NO₂ (#2), at a pressure of 8 GPa by SevenNet-l3i5+D3(BJ) (machine-learned potential) (remark: without LO-TO splitting) -> top zone-centre optical mode 1893 cm-1 [lab value: NO2 (Im-3) at ambient pressure: highest zone-centre phonon 1724 cm⁻¹ (Raman)]
Ba3MgSe4 (Pm-3m) by PET-OMAD-S (machine-learned potential) -> VRH shear modulus G 22.30 GPa, E_Hill 56.65 GPa, maximum phonon frequency at Γ (simulation cell) 145.3 cm-1, Hill-averaged Poisson ratio 0.270, longitudinal sound velocity vl (polycrystalline) 3.841 km/s, vt (polycrystal) 2.156 km/s
NaO₃At (#161) by DFT-LDA -> V/N 14 Å^3/atom
ZrFeRhGa (F-43m), at 12 GPa by PET-OMAD-S (machine-learned potential) -> minimum optical phonon frequency ω_min at the Γ point (imaginary modes negative) 211.7 cm-1
AlGa₂PBi₂ (#119) by DFT-LDA -> calculated bandgap 0.0 eV
GaAgCa₂ (#123) by optB88-vdW -> ΔEf -0.5 eV per atom
AlAuBa₂O₄ (#123) by DFT (r2SCAN) -> median optical transition energy E_med 7.855 eV
Pt₂TiLaGe₂ (#164) by hybrid DFT (HSE06) -> minimum optical phonon frequency ω_min at the Γ point (imaginary modes negative) -26.75 cm-1
MoVP₂ (#44) by DFT (PBEsol) -> minimum optical phonon frequency ω_min at the Γ point (imaginary modes negative) 200.4 cm-1, electron-phonon coupling strength λ 0.343, mean free path of electrons at room temperature 6.503 nm
B₅N₂P₂As (#119), [001] axis strained by -3%, remaining dimensions unchanged by hybrid DFT (HSE06) -> calculated bandgap 0.9 eV
SnBaO₃ (#167) by DFT (PBEsol) (remark: doubtful: the cell may not be fully relaxed) -> maximum phonon frequency at Γ (simulation cell) 742.8 cm-1
ZrHf₂GeO₈ (#82) by DFT (r2SCAN) -> calculated bandgap 4.8 eV